How well do first-principles methods describe BaSF (C2/m)?

Band gap: lab: 2.7 eV (optical reflectance) | calculated: GW (G0W0 from r²SCAN) 4.83 eV; GLLB-SC 4.41 eV; DFT-PBE 2.43 eV; DFT (LDA) 2.29 eV; DFT-PBEsol 2.37 eV; DD-RSH-CAM 4.79 eV; TPSS 2.72 eV; SOGGA 2.40 eV; vdW-DF3-opt1 2.41 eV; HSEsol+SOC 3.58 eV; DFT-HSE06 3.65 eV; TASK 3.33 eV; r²SCAN+rVV10 2.73 eV; DFT-r2SCAN 2.76 eV
Volume: lab: 22.68 Å³/atom (293 K, diffraction) | calculated: HSEsol+SOC 21.96 Å³/atom; DFT (LDA) 21.27 Å³/atom; PET-MAD-S 1.6 (machine-learned potential) 22.75 Å³/atom; DFT-r2SCAN 22.81 Å³/atom; SOGGA 21.64 Å³/atom; DFT-PBE 23.33 Å³/atom; SevenNet-0 (machine-learned potential) 23.4 Å³/atom; DFT-HSE06 22.94 Å³/atom; DFT-PBEsol 21.94 Å³/atom; r²SCAN+rVV10 22.34 Å³/atom; WC 22.15 Å³/atom